Computed values

## rhombohedral InGaAl2P4 [R3m, no. 160]
GFN1-xTB (tight binding) results
average volume per atom: 23 Å³ per atom

## NaCrO2 [C2/m]
PBEsol results
average volume per atom: 10 Å³ per atom

## cubic V3Cu3C [Fd-3m, no. 227]
PBE results
average volume per atom: 12 Å³ per atom

## 1T-stannic selenide [P-3m1, no. 164]
PBE+D3(BJ) results
average volume per atom: 26 Å³ per atom
measured: volume = 25.74 Å³/atom (diffraction)